Simulation summary

Formula  Symmetry  System  Method  Remark  Result  lab value
CsMgF3  Pm-3m  +1.5% uniaxial strain along [111]  DFT (PBEsol)  doubtful  hole effective mass (harmonic mean over directions) 1.255 m_e  -
orthorhombic CaS2SeZn2  Imm2  -  GLLB-SC  -  calculated E_gap 3.63 eV  -
Cd2SeTe  P3m1  at 2 GPa  bond-order (force field)  -  softest optical mode frequency at q = 0 (negative if unstable) 48.98 1/cm  -
monoclinic Br2Mn  C2/m  +4.5% shear strain between [010] and [001]  rev-vdW-DF2  -  maximum spin magnetic moment on a single atom 4.368 μ_B; strain-induced change in total energy 1.038 meV per atom; σ_shear 0.281 GPa  unstrained Br2Mn (CdI2 type, P-3m1): ordered moment = 5 μB (for Mn)
hexagonal CdSb  P6_3/mmc  -  HSEsol  -  calculated E_gap 0.00 eV  CdSb (Pbca): band gap = 0.45 eV (300 K, quoted from Ermanis and Miller)
V2CN  P4/mmm  -  DFT (r2SCAN)  -  average volume per atom 8.8 Å³ per atom  -
orthorhombic AlAsIrPt  Pmn2_1  -  DFT (PBE)  -  density of states within about 0.2 eV of the Fermi energy 0.249 states/eV per atom  -
KPdF3  Pm-3m  -  PBEsol+U  -  average volume per atom 15.1 Å³ per atom  -